We ran DFT-HSE06 on cubic K2ZrTeO6 (Fm-3m, #225) and found that its calculated Eg^dir is 4.27 eV.

When tetragonal LiGaSi2N4 (I-42m, #121) is calculated with DFT-HSE06, the calculated Eg^dir is 5.04 eV.

When rhombohedral samaria (R-3c, #167) is calculated with DFT-HSE06 (remark: 4f levels left out), the calculated Eg^dir is 5.86 eV. Experimentally, Sm2O3 (cubic, Ia-3) has a band gap of 5.0 eV.

We ran DFT-HSE06 on orthorhombic CsBaInSe3 (Cmcm, #63) and found that its calculated Eg^dir is 2.00 eV.

We ran DFT-HSE06 on triclinic Zn2GaSe3I (P1, #1) and found that its calculated Eg^dir is 2.50 eV.

When rhombohedral BeAlBO4 (R3, #146) is calculated with DFT-r2SCAN, the calculated Eg^dir is 6.57 eV.

We ran DFT-r2SCAN on trigonal Zn2Th5As2N6 (P-3m1, #164) and found that its calculated Eg^dir is 0.92 eV.

When cubic Zn4B6O13 (I-43m, #217) is calculated with DFT-HSE06, the calculated Eg^dir is 5.65 eV. When Zn4B6O13 (I-43m) is measured, the band gap is 5.82 eV (powder, absorption spectroscopy).

We ran DFT-HSE06 on double perovskite Pb2MgTeO6 (Fm-3m, #225) and found that its calculated Eg^dir is 4.22 eV.

When triclinic K7GdO5 (P1, #1) is calculated with DFT-r2SCAN, the calculated Eg^dir is 1.82 eV.

We ran DFT-HSE06 on Ruddlesden-Popper Sr2TiO4 (I4/mmm) and found that its calculated Eg^dir is 3.71 eV.

We ran DFT-HSE06 on La2Cu3As3 (P6322) and found that its calculated Eg^dir is 0.82 eV.

We ran DFT-HSE06 on Li2OsO5 (R32) and found that its calculated Eg^dir is 3.29 eV.

We ran r2SCAN+rVV10 on rhombohedral aluminum arsenite (R-3, #148) and found that its calculated Eg^dir is 4.72 eV.

When rhombohedral ThZnPN (R-3m, #166) is calculated with DFT-HSE06, the calculated Eg^dir is 1.91 eV.

When sulvanite-type Cu3NbTe4 is calculated with DFT-HSE06, the calculated Eg^dir is 2.02 eV.